According to r²SCAN+D4, As3IS6 (P-1, #2) has a formation energy from the elements of -0.05 eV/atom.
At the r2SCAN level, B6CrGdRu (Imm2, #44) shows a largest site-resolved magnetic moment of 6.98 μ_B, a magnetization of 0.75 T and a magnitude of the spin polarization at the Fermi level of 3 %.
At the r2SCAN level, Cs3Mo2NaO8 (P-3m1, #164) shows a V/N of 20.5 Å³/atom.
According to r²SCAN+U, with Eu²⁺ and U = 5 eV, EuO4S (Cmcm, #63) has a position of the lowest unoccupied 4f level (r2SCAN+U) of 13.6 eV and an uppermost filled 4f level position calculated with r2SCAN + Hubbard U of 2.7 eV.
According to r2SCAN, IrSrZn2 (R-3m, #166) has a formation energy from the elements of -0.32 eV/atom.
According to PBE, GeO4V (I41md, #109) has a formation energy from the elements of -1.94 eV/atom.
At the r2SCAN level, AuMn2 (I4/mmm, #139) shows a theoretical bandgap energy of 0.00 eV. Experimentally, it has a band gap of 0 eV (tetragonal I4/mmm, metallic, no gap).
At the r2SCAN level, Ba2CrF6 (P4/mbm, #127) shows a magnetic moment per atom of 0.00 μB per atom.